Calculated properties

Experimentally, unstrained MoP (P-6m2) has a volume of 14.35 Å³/atom (diffraction). According to vdW-DF-cx, MoP [P-6m2] (+1% biaxial strain in the (10-10) plane) has a volume of 14.4 Å³ per atom.
According to rigid-ion Morse (force field), ZrSnGe₄Si₂O₁₆ [Cm] (under uniaxial strain of -0.8% in the [001] direction) has a volume of 9.8 Å³ per atom.